Calculated properties

Compound  Space group  Case  Functional  Remark  Result  experimental value
CaIrGaAl  R3m  (11-20) surface, 17.1 Å film  BEEF-vdW  doubtful: it includes the strain energy of another functional's geometry  surface energy γ 1.2 J m-2  -
tetragonal diiron boride  -  -  hybrid DFT (HSE06)  -  density of states within about 0.4 eV of the Fermi energy 0.306 states/eV per atom; spin polarisation of the electronic states near the Fermi level -20.90 %; largest local magnetic moment (spin contribution) 2.938 μ_B  ordered moment 1.9 μB (tetragonal CuAl2-type, for Fe)
Rb<sub>3</sub>NiF<sub>7</sub>  P4/mbm  S<sub>F</sub> defect (6-fold site), 1 in 28  MS0  -  net spin magnetic moment per cell 1 μ_B  -
Zr<sub>2</sub>Sb  I4/mmm  neutral V<sub>Sb</sub> defect, 30-atom cell, Zr-rich  PET-OMat-S (machine-learned potential)  -  formation enthalpy 2.1 eV  -